Pd5AgP in P4/mmm / r2SCAN / total magnetic moment per atom 0.00 μB/atom
HgBeTe2 in I-42d / r2SCAN / total magnetic moment per atom 0.00 μB/atom
In2SnTe in I-42d / HSE06+D3 / total magnetic moment per atom 0.00 μB/atom
Ca2HgZnSe4 in I-42m / r²SCAN+rVV10 / total magnetic moment per atom 0.00 μB/atom
Sc5Au3 in P63/mcm / r²SCAN+rVV10 / total magnetic moment per atom 0.00 μB/atom
MnCoGe in P63mc / r2SCAN (remark: the magnetic order is undecided) / total magnetic moment per atom 0.00 μB/atom; vs expt.: MnCoGe (orthorhombic TiNiSi-type, Pnma): saturation moment per atom = 1.287 μB (literature measurement)
tilasite (CaMg(AsO4)F) / HSE06 / total magnetic moment per atom 0.00 μB/atom
tetragonal NaAlH4 / optB86b-vdW / total magnetic moment per atom 0.00 μB/atom